Computed values

Within r2SCAN, PdAg2Zn4 [P2/m] is found to have an average volume per atom of 15.3 Å^3/atom. monoclinic Rb3BaPu2O9 [Cm] was studied in r2SCAN, where its average volume per atom equals 17.8 Å^3/atom. monoclinic La5Np2S12 [C2/m] was studied in r2SCAN+rVV10, where its average volume per atom equals 27.4 Å^3/atom. Within r2SCAN+rVV10, orthorhombic Pb6LaO7Br [Cmcm] is found to have an average volume per atom of 20.8 Å^3/atom. As measured, Pb6LaO7Br (Cmcm) has a volume of 21.02 Å³/atom (293 K, diffraction). Within r2SCAN, tetragonal CeAuO [P4/nmm] is found to have an average volume per atom of 19.4 Å^3/atom. Within r2SCAN, orthorhombic ScAlB4 [Pbam] is found to have an average volume per atom of 9.3 Å^3/atom. Within r2SCAN+rVV10, orthorhombic CaBi5 [Cmmm] is found to have an average volume per atom of 30.8 Å^3/atom. orthorhombic Sc2ZrNi3 [Cmmm] was studied in r2SCAN, where its average volume per atom equals 15.9 Å^3/atom. trigonal HgHfS2 [P3m1] was studied in r2SCAN+rVV10, where its average volume per atom equals 25.5 Å^3/atom. Sc2V4Fe3C3 [C2/c] was studied in r2SCAN, where its average volume per atom equals 12.2 Å^3/atom. Within r2SCAN, SnP4O11 [Cmce] is found to have an average volume per atom of 15.5 Å^3/atom. monoclinic CdSn2O2BrCl [Cm] was studied in r2SCAN+rVV10, where its average volume per atom equals 21.8 Å^3/atom. monoclinic NiTcO2 [C2/m] was studied in r2SCAN+U, where its average volume per atom equals 11.1 Å^3/atom. Rb2KAgO2 [Pnnm] was studied in r2SCAN+rVV10, where its average volume per atom equals 23.3 Å^3/atom. Within r2SCAN+rVV10, orthorhombic Cs2Pd3Te4 [Fmmm] is found to have an average volume per atom of 32.7 Å^3/atom. Within r2SCAN, orthorhombic Pd4Si [Cmmm] is found to have an average volume per atom of 15.2 Å^3/atom. Within r2SCAN+rVV10, monoclinic C17H14BFN2O2 [P2_1] is found to have an average volume per atom of 9.5 Å^3/atom. Within r2SCAN+rVV10, monoclinic PdRh3Te8 [C2/m] is found to have an average volume per atom of 24.2 Å^3/atom. Within r2SCAN, triclinic Pr5C2Cl9 [P-1] is found to have an average volume per atom of 24.4 Å^3/atom. In the lab, it shows a volume of 23.61 Å³/atom (diffraction). tetragonal Ba2PdZn3Ge4 [P-4m2] was studied in r2SCAN, where its average volume per atom equals 21.5 Å^3/atom. Within r2SCAN, tetragonal ordered PdIn0.75Ga0.25 [P4/mmm] is found to have an average volume per atom of 16.7 Å^3/atom. trigonal Ra3ZnGe2O8 [P-3m1] was studied in r2SCAN, where its average volume per atom equals 15.9 Å^3/atom. orthorhombic HfCrAl [Amm2] was studied in r2SCAN, where its average volume per atom equals 16.9 Å^3/atom. monoclinic TlAg2PdBr8 [P2/m] was studied in r2SCAN+rVV10, where its average volume per atom equals 27.4 Å^3/atom.